First-principles data

Calculations on a sheet of InS (+1.6% uniaxial strain in its plane, at right angles to a shortest lattice vector) with DFT-LDA yield a conduction band minimum below the vacuum level of 4.7 eV.
Calculations on WVS2Se2 (P-6m2) with PBE+D3(BJ) yield an electronic DOS in a window of about ±0.2 eV centered on the Fermi energy of 0.420 states/eV per atom, an electron spin polarization in an energy window around EF of -44.04 % and a maximum local spin moment of 0.646 μB.
Calculations on CoPt2Fe (P4/mmm) (on the lattice of CoNi2Fe) with DFT (PBE) yield a calculated VBM–CBM gap of 0.0 eV.
With DFT (PBE), we obtain for fluorite TiO2 (Fm-3m) a calculated minimum direct band gap of 1.768 eV. Experiment gives TiO2 (anatase, I41/amd) a smallest direct gap of 3.98 eV (experiment quoted from earlier work).
Calculations on WCrN2 (P3m1) (on the lattice of WMoN2) with DFT (PBEsol) yield an electronic DOS in a window of about ±0.2 eV centered on the Fermi energy of 0.321 states/eV per atom, a ⟨vF⟩ of 3.009 10⁵ m/s, an electron spin polarization in an energy window around EF of 26.76 % and a maximum local spin moment of 1.621 μB.
Calculations on CaMnTe2 (C2/m) (-2.25% uniaxial strain along [010], other dimensions held) with DFT (PBE) yield a magnetic moment of 0.0 μB/atom.
With DFT (PBEsol), we obtain for a 2D sheet of MoVS4 (+1.6% uniaxial strain in its plane, at right angles to a shortest lattice vector) an in-plane lateral strain of -0.372 %.
Calculations on Co3Pb2S2 (R-3m) with DFT-LDA yield an electronic DOS in a window of about ±0.2 eV centered on the Fermi energy of 0.863 states/eV per atom and a maximum local spin moment of 0.000 μB.
Calculations on S (P3_221) with DFT (PBEsol) yield a B0 of 16 GPa. When S (orthorhombic, Fddd) is measured, the bulk modulus is 7.7 GPa.
With PBE+D3(BJ), we obtain for 4H-SnS2 (P6_3mc) a cell length a of 3.669 Å, a c lattice constant of 11.60 Å, a density of 4.490 g cm⁻³, an average nearest-neighbor distance of 2.584 Å and a shortest interatomic distance involving Sn of 2.583 Å. As measured, it has a = 3.65, c = 11.8 Å (berndtite-4H). As measured, SnS2 (berndtite, P-3m1) has a density of 4.5 g/cm³ (synthetic).
With DFT-LDA, we obtain for TiB12C2 (R-3m) (remark: doubtful: the average over energy may be far from the value at the Fermi level itself, and can even change the other way) an electronic DOS in a window of about ±0.4 eV centered on the Fermi energy of 0.259 states/eV per atom.
With TPSS, we obtain for ordered Hf0.5Ti0.5Ge (Pmma) (-3.6% uniaxial strain along [001]) a calculated VBM–CBM gap of 0.0 eV.
With DFT (PBEsol), we obtain for Ba2TaSnO6 (P4/mmm) (+4.5% biaxial strain in the (001) plane) an ε⊥ (normal to the (001) plane) of -1.386 %.
Calculations on GaAlS3 (Cm) with DFT (PBEsol) (remark: doubtful) yield a directional harmonic mean hole mass ⟨1/mh*⟩⁻¹ of 1.057 m_0.
Calculations on HfTiGeSi3 (C2) (+1.2% biaxial strain in the (001) plane) with DFT (PBE) yield an electronic DOS in a window of about ±0.2 eV centered on the Fermi energy of 0.351 states/eV per atom, an elastic strain energy of 3.864 meV/atom and an average in-plane stress (tensile positive) of 3.214 GPa.
With DFT (PBE), we obtain for ZrN (P6_3/mmc) (-3% uniaxial strain along [1-100]) an electronic DOS in a window of about ±0.2 eV centered on the Fermi energy of 0.285 states/eV per atom, an elastic strain energy of 14.91 meV/atom and a longitudinal stress in uniaxial tension (+) or compression (−) of -12.95 GPa.
With DFT (PBE), we obtain for Si2GeO6 (C222) (-2% biaxial strain in the (001) plane) a V/N of 15 Å³/atom.
Calculations on Te-I with SevenNet-0 (machine-learned potential) (remark: doubtful: it relaxed to a cell whose proportions differ from the given one's by over 8%) yield a second-order elastic constant C11 of 14.31 GPa, a second-order elastic constant C12 of 1.61 GPa, a second-order elastic constant C13 of -1.17 GPa, a second-order elastic constant C33 of -0.11 GPa and a second-order elastic constant C44 of 6.14 GPa. Experimentally, it has a C11 of 32.7 GPa (single crystal, 295 K, sound velocity), a C12 of 9 GPa (single crystal, 293 K, ultrasonic), a C13 of 25 GPa (single crystal, 295 K, sound velocity), a C33 of 71 GPa (single crystal) and a C44 of 31.8 GPa (single crystal).
With DFT (r2SCAN), we obtain for Rb2FBr (P4/mbm) (-0.5% uniaxial strain along [100]) an electron band mass of 0.42 m_0.
Calculations on C15 ZrMo2 (Fd-3m) (+0.8% biaxial strain in the (001) plane) with PET-OMat-S (machine-learned potential) yield a lowest ω_opt(Γ) (< 0 if imaginary) of 161.8 cm-1.
With MACE-MPA-0 (machine-learned potential), we obtain for rutile GeO2 (P42/mnm) (+2.25% biaxial strain in the (110) plane) a V/N of 10 Å³/atom. As measured, unstrained GeO2 (P42/mnm) has a volume of 9.26 Å³/atom (diffraction).
With PET-MAD-S 1.6 (machine-learned potential), we obtain for TaNb2N3 (Cm) a ΔHf of -1.4 eV atom⁻¹.
With DFT-LDA, we obtain for B2 TiOs (Pm-3m) an electronic DOS in a window of about ±0.2 eV centered on the Fermi energy of 0.205 states/eV per atom, a ⟨vF⟩ of 7.842 10⁵ m/s, an isotropic shear modulus μ (Hill approximation) of 145.4 GPa, an aggregate Young's modulus Y (VRH) of 372.3 GPa, a second-order elastic constant C11 of 516.6 GPa and a second-order elastic constant C12 of 165.0 GPa.
Calculations on Al2NP (R3m) (-3% uniaxial strain along [1-100], other dimensions held) with PBE+D3 yield an elastic strain energy of 7.795 meV/atom and a longitudinal stress in uniaxial tension (+) or compression (−) of -5.715 GPa.